First-principles data

Crystal  Space group  System  Functional  Remark  Result  expt.
L11 PtCu  R-3m  -1% uniaxial strain along [0001]  PET-OMat-S (machine-learned potential)  -  strain energy E_s 1.052 meV atom⁻¹; uniaxial tensile stress (negative in compression) -2.356 GPa  -
trigonal Se  P3121  +2% biaxial strain in the (0001) plane  LDA  doubtful: it relaxed to a cell whose proportions differ from the given one's by over 8%  cell volume per atom 23.6 Å³ per atom  unstrained Se (P3221): volume 27.10 Å³/atom (diffraction)
TiTaCSi  R3m  -  PBEsol  -  ΔE_f -0.65 eV per atom  -
hcp Ti  -  +2.4% biaxial strain parallel to (0001), zero out-of-plane strain  PET-MAD-S 1.6 (machine-learned potential)  without LO-TO splitting  top zone-centre optical mode 178 1/cm  -
NiAs-type TiSb  P63/mmc  ε_[0001] = +1%, uniaxial  PET-OMat-S (machine-learned potential)  -  cell volume per atom 22.4 Å³ per atom  unstrained TiSb (P63/mmc): volume 22.91 Å³/atom (diffraction)
Sn2OF2  C2/m  (001)-plane biaxial strain: -0.5%  LDA  doubtful: the k-points may have missed a band edge, or a crossing of bands  theoretical energy gap 2.32 eV  -
BaZrNi10  P6/mmm  -  PBEsol  -  D(E) averaged from about 0.4 eV below to about 0.4 eV above E_F 1.203 states/eV per atom; electron spin polarization in an energy window around E_F -33.67 %; maximum spin magnetic moment on a single atom 0.364 Bohr magnetons  -
Fe2CoNi  P4/mmm  (100)-plane biaxial strain: -0.5%  PBEsol  -  D(E) averaged from about 0.2 eV below to about 0.2 eV above E_F 1.169 states/eV per atom; ⟨v_F⟩ 2.366 10⁵ m/s; electron spin polarization in an energy window around E_F -75.69 %; maximum spin magnetic moment on a single atom 2.659 Bohr magnetons; strain energy E_s -0.058 meV atom⁻¹; average of the two in-plane principal stresses (tension taken as positive) 0.005 GPa  -
Sn3SiGe2  Imm2  (001)-plane biaxial strain: +2%  LDA  doubtful  D(E) averaged from about 0.2 eV below to about 0.2 eV above E_F 0.069 states/eV per atom  -
WNbTe4  -  ultrathin sheet, under an in-plane biaxial strain of +2%  CHGNet 0.3.0 (machine-learned potential)  -  strain energy E_s 2.923 meV atom⁻¹; mean in-plane 2D stress (positive = tensile) 0.593 N/m  -
HfCl4  P2/c  ε_[001] = -0.5%, uniaxial  LDA  doubtful: the differences between the cells may be largely numerical noise or rounding  reciprocal of the direction-averaged inverse hole effective mass 1.562 m_0  -
HgTe  F-43m  ε_[001] = +2.4%, uniaxial  PBEsol  -  theoretical energy gap 0.00 eV  unstrained HgTe (zincblende, F-43m): band gap 0.0 eV (298 K, zero-gap, direct)
BaSr2P2O8  R-3m  (0001)-plane biaxial strain: +3%  PBE  -  unit-cell parameter a 5.685 Å; unit-cell parameter c 20.14 Å; mass density 4.439 g/cm³; average nearest-neighbor distance ⟨d_NN⟩ 1.795 Å; shortest center-to-vertex distance in the P coordination polyhedron 1.555 Å; largest P–ligand distance in the first coordination shell 1.569 Å  -
Si5C3  P-43m  (001)-plane biaxial strain: -3%  PET-OMat-S (machine-learned potential)  -  strain energy E_s 23.09 meV atom⁻¹; average of the two in-plane principal stresses (tension taken as positive) -10.11 GPa  -
Na3PaF8  I4/mmm  ε_[001] = +1.2%, uniaxial  r2SCAN  -  strain energy E_s 0.554 meV atom⁻¹; uniaxial tensile stress (negative in compression) 1.111 GPa  -
InGaSeTe  R3m  -2% biaxial strain in the (0001) plane  SevenNet-0+D3(BJ) (machine-learned potential)  without LO-TO splitting  top zone-centre optical mode 249 1/cm  -
Sr2TiSnO6  I4/m  -  optB88-vdW  doubtful  reciprocal of the direction-averaged inverse hole effective mass 1.880 m_0  -
SiMo  Pm-3m  -  PBE  -  ΔE_f -0.10 eV per atom  -
ordered Ta0.5Nb0.5Al3  C2/m  ε_[001] = +1.6%, uniaxial  r2SCAN  -  cell volume per atom 15.8 Å³ per atom  -
ZrGe2  Cmcm  ε_[100] = +3.6%, uniaxial  PBEsol  -  D(E) averaged from about 0.2 eV below to about 0.2 eV above E_F 0.271 states/eV per atom; strain energy E_s 10.70 meV atom⁻¹; uniaxial tensile stress (negative in compression) 5.392 GPa  -
Sr2CrCoO6  P4/mmm  -  PBEsol  -  D(E) averaged from about 0.2 eV below to about 0.2 eV above E_F 0.653 states/eV per atom; electron spin polarization in an energy window around E_F 33.37 %  -
ordered Al0.5Ga0.5P0.625As0.375  Cm  -  GFN1-xTB (tight binding)  without LO-TO splitting  top zone-centre optical mode 385 1/cm  -
Ni3Pb2  R-3m  -  LDA  -  cell volume per atom 15.6 Å³ per atom  -
CoCuInSb  Pmn21  (001)-plane biaxial strain: -1.2%  PBE  -  cell volume per atom 17.9 Å³ per atom  -